DFT results

Within rigid-ion Morse (force field), aluminum oxide (P21/c) is found to have a V/N of 9.1 Å^3/atom. Experiment gives Al2O3 (R-3c) a volume of 8.47 Å³/atom (diffraction).

A (001) film of ZrTi3Nb3 (about 15 Å thick (on the ordered crystal's own axes), with Sc for the outermost Zr) was studied in optB88-vdW, where its workfunction equals 3.32 eV.

Within r²SCAN, Ca2RhAu3Ga4 (P-4m2) is found to have a density of states within about 0.4 eV of the Fermi energy of 0.393 states/eV per atom.

Within r²SCAN, ScNi2Ge2 (I4/mmm) is found to have a density of states within about 0.4 eV of the Fermi energy of 0.677 states/eV per atom.

Within GGA-PBEsol, MnFe2Ni (I4/mmm) (remark: doubtful) is found to have a V/N of 10.7 Å^3/atom.

In at the Al position (In(Al)) (site 2 of 3) in aluminum tetraoxycarbide (Cmc21) (substitution level 1/24) was studied in r²SCAN, where its calculated largest eigenvalue gap in the neighborhood of the Fermi level equals 4.031 eV and its calculated energy of the lowest unoccupied state relative to the highest occupied state equals 4.031 eV.

the (11-20) BaSrPtGe surface (R3m) (film 6.6 angstroms in thickness) was studied in r²SCAN+SOC, where its workfunction equals 2.73 eV.

Within HSE06, the (001) barium disilicide surface (P4332) (film 15.0 angstroms in thickness) (remark: doubtful: so small a gap may close between the k-points) is found to have a calculated energy gap of 0.02 eV. As measured, bulk BaSi2 (phase not stated) has a band gap of 1.3 eV (approximate value).